Experiment gives Mg0.25Zn0.75O (alloy, wurtzite, P63mc) a band gap of 3.8 eV (film, 300 K, optical absorption). DFT (PBEsol) predicts that ordered Mg₀.₂₅Zn₀.₇₅O (#25) has a calculated smallest direct gap of 1.136 eV.
As measured, BaPt5 (P6/mmm) has a = 5.51, c = 4.34 Å (quoted from Pearson's handbooks) and a density of 16.21 g/cm³ (CaCu5 type, X-ray density, X-ray powder diffraction). r2SCAN meta-GGA predicts that BaPt₅ (#191) has a lattice constant a of 5.583 Å, a lattice constant c of 4.313 Å, a density of 15.87 g/cm³ and a mean distance to the nearest neighbour of 2.781 Å.
As measured, unstrained InF3 (R-3c) has a band gap of 8.2 eV. GW (G₀W₀@PBE) gives InF3 (Pm-3m) (-1.2% biaxial strain in the (001) plane) a calculated band gap of 7.76 eV.
r2SCAN meta-GGA gives Ti₂N₂O (#36) (ε_biax = -1% in the (100) plane) a longest distance from N to its first shell of neighbours of 1.917 Å.
CHGNet 0.3.0 (machine-learned potential) predicts that Ti₄CrMoN₆ (#12) (uniaxial strain ∥ [100]: +3.6%, transverse dimensions constant) has an energy relative to the unstrained cell of 10.32 meV/atom and a uniaxial stress, positive in tension of 9.822 GPa.
DFT (PBE) gives ordered Ga₀.₅Sc₀.₅N (#26) (at the lattice parameters of GaAlN₂) a calculated smallest direct gap of 3.522 eV.
Experimentally, unstrained Si3N4 (amorphous) has a band gap of 5.0 eV (stoichiometric). GFN1-xTB (tight binding) gives willemite-II Si3N4 (I-43d) (+3% biaxial strain in the (001) plane, other dimensions held) a calculated band gap of 4.28 eV.
PET-MAD-S 1.6 (machine-learned potential) gives ordered Ta₀.₇₅Nb₀.₂₅C (#139) (ε_[100] = -1.5%, uniaxial) an energy relative to the unstrained cell of 5.024 meV/atom and a uniaxial stress, positive in tension of -9.742 GPa.
DFT-LDA predicts that ordered Mg₀.₅Zn₀.₅ (#166) (pressurized to 5 GPa) has a volume of 15.9 Å³ per atom.
DFT (PBE) predicts that Co3Cu2 (P3m1) (-2% biaxial strain in the (0001) plane) has a density of states within about 0.2 eV of the Fermi level of 0.805 states/eV per atom, a spin polarisation near the Fermi level of -59.16 %, a largest spin moment on one atom of 1.614 μB and a mean in-plane stress, positive in tension of -8.905 GPa.
PET-MAD-S 1.6 (machine-learned potential) gives MgAgAs-type TiPtGe (ε_biax = -1% in the (111) plane) a lowest optical phonon at the zone centre (negative if imaginary) of 207.4 cm⁻¹.
rev-vdW-DF2 predicts that Pb₄SnSeTe₄ (#160) has an energy of formation of -0.43 eV per atom.
DFT-LDA gives ordered Mg₀.₅Zn₀.₅F₂ (#65) (ε_[010] = -1.6%, uniaxial) (remark: without LO-TO splitting) a top optical phonon of 545 cm⁻¹.
HSE06@PBE predicts that MgZnNBr (#160) (pressurized to 1.5 GPa) has a calculated smallest direct gap of 2.611 eV.
r2SCAN meta-GGA gives SnPb₂SiGe₄ (#38) a calculated band gap of 0.00 eV.
DFT (PBEsol) gives B20 CoSi (#198) (ε_biax = +3.6% in the (001) plane) an energy relative to the unstrained cell of 33.73 meV/atom and a mean in-plane stress, positive in tension of 13.40 GPa.
PBE+D3 gives CeLaSb₂Te₂ (#99) a largest spin moment on one atom of 0.575 μB.
When FeF2 (P42/mnm) is measured, the ordered moment is 4 μB (for Fe, 23 K). PBE+D2 gives rutile FeF2 (P42/mnm) a largest spin moment on one atom of 3.321 μB.
DFT (PBE) predicts that CdCoO₃ (#123) (pressurized to 6 GPa) has a density of states within about 0.2 eV of the Fermi level of 0.620 states/eV per atom, a spin polarisation near the Fermi level of -74.05 % and a largest spin moment on one atom of 1.594 μB.
SCAN predicts that CrMoRu6 (Pmm2) (on the lattice of CrMoNi6) has a density of states within about 0.2 eV of the Fermi level of 0.750 states/eV per atom.
PBE+D3(BJ) gives WSnS₄ (#164) (remark: without LO-TO splitting) a top optical phonon of 406 cm⁻¹.
PBE+D3(BJ) gives Al₄P₂AsSb (#6) a volume of 22.9 Å³ per atom.
r2SCAN meta-GGA predicts that LaIrSi₃ (#107) (under biaxial strain of -2.25% in the (110) plane, other dimensions fixed) has a density of states within about 0.2 eV of the Fermi level of 0.301 states/eV per atom, an energy relative to the unstrained cell of 19.46 meV/atom and a mean in-plane stress, positive in tension of -7.915 GPa.
When unstrained Nb2O5 (orthorhombic T-phase, Pbam) is measured, the band gap is 3.42 eV (powder, UV-vis spectroscopy). WC predicts that Nb₂O₅ (#10) (ε_[010] = -3%, uniaxial) has a calculated smallest direct gap of 2.519 eV.
GLLB-SC predicts that Tl₂TeCl₆ (#225) (ε_[001] = +2%, uniaxial) has a hole mass (harmonic mean over directions) of 2.483 m_e.
DFT (PBEsol) predicts that LiCa2Al (Fm-3m) has a density of 1.775 g/cm³, a mean distance to the nearest neighbour of 3.260 Å, a lattice constant a of 7.529 Å and a mean distance from the Ca site to its 8 nearest neighbours of 3.260 Å.
MACE-MPA-0 (machine-learned potential) predicts that ZrSiC₂ (#186) has a shear modulus (Hill average) of 34.42 GPa, a Young's modulus (Hill average) of 95.77 GPa, an elastic constant C11 of 202.8 GPa, an elastic constant C12 of 119.8 GPa, an elastic constant C13 of 113.5 GPa and an elastic constant C33 of 221.1 GPa.
MACE-MPA-0 (machine-learned potential) predicts that Ca₂AgBiO₄ (#26) has a volume of 15.8 Å³ per atom.
PBE+U gives Cs₃K₃MnO₄ (#186) a net moment of 0.46 μB per atom.
MACE-MPA-0 (machine-learned potential) gives Ta3NbO10 (P4mm) an energy of formation of -2.84 eV per atom.
When BaSnO3 (Pm-3m) is measured, the electron mass is 0.4 m_e (film, 298 K, La-doped, epitaxial on (001) SrTiO3, from thermopower vs carrier density). revPBE gives cubic BaSnO₃ (ε_[001] = -0.5%, uniaxial) a mean electron mass of 0.13 electron masses.
In experiments on unstrained SnS2 (CdI2 type (C6), P-3m1), the smallest direct gap is 2.88 eV (direct transition, optical absorption). HSE06@PBE gives SnS₂ (#227) (ε_biax = +2.25% in the (001) plane) a calculated smallest direct gap of 1.939 eV.